MACE-MPA-0 (machine-learned potential) gives Pb2O3 (Cmcm, No. 63) an average volume per atom of 16 Å³ per atom. In the lab, Pb2O3 (P21/c) shows a volume of 15.28 Å³/atom (diffraction).